Simulation summary

## NiPt (space group R-3m)
r2SCAN results
density of states within about 0.2 eV of the Fermi level: 1.096 states/eV per atom
mean Fermi velocity: 3.744 10⁵ m/s
spin polarisation near the Fermi level: -64.07 %
largest spin moment on one atom: 0.917 μB
experimental value: Ni0.5Pt0.5 (alloy, Fm-3m): ordered moment 0.28 μB (for Ni, magnetic diffuse neutron scattering)

## ordered AsSbSe0.5Te2.5 (space group Pm, monoclinic), (001)-plane biaxial strain: +0.5%
LDA results
remark: doubtful: the gap is so narrow that the bands may be crossed or inverted
calculated band gap: 0.13 eV

## ordered In0.5Sc0.5N (space group Pna2_1, orthorhombic), +2.4% [100] uniaxial strain
vdW-DF results
calculated band gap: 2.19 eV

## Pd3Sn (space group Pmmn, orthorhombic), (100)-plane biaxial strain: +0.8%
PBEsol results
volume: 15.8 Å³ per atom
experimental value: unstrained Pd3Sn (Pm-3m): volume 15.71 Å³/atom (diffraction)

## MgCdZnO3 (space group P3m1), +0.75% uniaxial strain along [1-100]
GLLB-SC results
electron effective mass: 0.26 electron masses

## A15 Cr3Ge, -3% [110] uniaxial strain
PBE results
density of states within about 0.2 eV of the Fermi level: 0.774 states/eV per atom
energy relative to the unstrained cell: 11.69 meV/atom
uniaxial stress, positive in tension: -10.55 GPa

## ordered In0.6Ga0.4P (space group I-4m2, tetragonal)
PBE results
lattice constant a: 4.078 Å
lattice constant c: 29.01 Å
density: 4.398 g/cm³
mean distance to the nearest neighbour: 2.489 Å
shortest distance from P to its first shell of neighbours: 2.423 Å
longest distance from P to its first shell of neighbours: 2.560 Å

## KYPdO3 (space group Imm2, orthorhombic)
PBEsol results
hole mass (harmonic mean over directions): 1.971 m_e

## skutterudite LaFe4As12
PBE results
remark: doubtful
density of states within about 0.4 eV of the Fermi level: 0.342 states/eV per atom
spin polarisation near the Fermi level: -24.32 %

## zirconium germanate (space group I-4m2, tetragonal)
revPBE results
electron effective mass: 0.63 electron masses

## ZrHfN2 (space group P-6m2), on the lattice of ZrTiN2
PBE+SOC results
density of states within about 0.2 eV of the Fermi level: 0.231 states/eV per atom

## Sc5N4P (space group I4/m, tetragonal), (001)-plane biaxial strain: +2.25%
PBE results
density of states within about 0.2 eV of the Fermi level: 0.061 states/eV per atom
energy relative to the unstrained cell: 14.07 meV/atom
mean in-plane stress, positive in tension: 7.472 GPa

## ordered Hf0.25Zr0.5Ti0.25N (space group Imma, orthorhombic), Imma-type order, 46% pairs of dissimilar atoms
r2SCAN results
remark: doubtful: it includes the strain energy of another functional's geometry
formation energy: -1.97 eV per atom

## HfZr2TiO8 (space group P-42m)
SevenNet-l3i5 (machine-learned potential) results
volume: 11.2 Å³ per atom

## AuAl2Bi2 (space group C2/c, monoclinic), +1% [001] uniaxial strain
PBEsol results
density of states within about 0.2 eV of the Fermi level: 0.368 states/eV per atom
energy relative to the unstrained cell: 0.777 meV/atom
uniaxial stress, positive in tension: 0.744 GPa

## ThPtSn (space group F-43m)
LDA results
remark: doubtful
electron effective mass: 0.08 electron masses

## KScTi2O6 (space group I-42m, tetragonal), P = 6 GPa
PBEsol results
hole mass (harmonic mean over directions): 1.027 m_e

## ZrCuPb2 (space group P4/nmm, tetragonal), (001)-plane biaxial strain: +2.4%
PBEsol results
density of states within about 0.2 eV of the Fermi level: 0.531 states/eV per atom
mean in-plane stress, positive in tension: 2.828 GPa

## siderite (iron carbonate)
LDA results
density of states within about 0.2 eV of the Fermi level: 1.020 states/eV per atom
spin polarisation near the Fermi level: -100 %
largest spin moment on one atom: 3.566 μB
experimental value: ordered moment 5 μB (calcite type, for Fe, neutron diffraction)

## PtIrSi2 (space group P2_1/m, monoclinic)
PBE results
mean distance from the Ir site to its 10 nearest neighbours: 2.650 Å

## LiAuSn2 (space group P-3m1), -1% uniaxial strain along [0001]
r2SCAN results
volume: 22.5 Å³ per atom

## titanium dioxide (space group Fd-3m, cubic), P = 3 GPa
Buckingham (force field) results
volume: 24.6 Å³ per atom
experimental value: TiO2 (P42/mnm) at ambient pressure: volume 10.39 Å³/atom (diffraction)

## MgMnSe2 (space group P-4m2)
PBE results
electron effective mass: 1.38 electron masses

## Al2Mo (space group Fmmm, orthorhombic)
PBEsol results
density of states within about 0.2 eV of the Fermi level: 0.571 states/eV per atom
mean Fermi velocity: 6.256 10⁵ m/s
Drude plasma energy (mean over directions): 6.581 eV
resistivity times mean free path, ρλ (mean over directions): 7.829 10⁻¹⁶ Ω m²

## Mn2Co2Ta2O9 (space group P-3c1, trigonal)
r2SCAN results
magnetic moment: 1.07 μB per atom

## tin selenide, 2D slab, in-plane strain: +3%, biaxial
HSE06 results
remark: doubtful: the k-points may have missed a band edge, or a crossing of bands
calculated band gap: 1.44 eV

## Hf2S2SeTe (space group P3m1)
r2SCAN+rVV10 results
density of states within about 0.2 eV of the Fermi level: 0.186 states/eV per atom

## ordered In0.75Ga0.25Sb0.75As0.25 (space group Amm2, orthorhombic)
PET-OMAD-S (machine-learned potential) results
lowest optical phonon at the zone centre (negative if imaginary): 27.76 cm⁻¹

## Ag2LiCl2Br (space group P3m1, trigonal), (0001)-plane biaxial strain: +3%
HSE06 results
calculated smallest direct gap: 3.240 eV

## KScSn2O6 (space group Amm2)
MACE-MPA-0 (machine-learned potential) results
bulk modulus: 118 GPa

## GeBiSbS4 (space group I-4m2, tetragonal)
LDA results
density: 5.514 g/cm³
mean distance to the nearest neighbour: 2.663 Å
lattice constant a: 5.449 Å
lattice constant c: 10.78 Å
mean distance from the S site to its first shell of neighbours: 2.716 Å

## ordered CsPbCl1.5Br1.5 (space group P4mm, tetragonal)
PBEsol results
formation energy: -1.46 eV per atom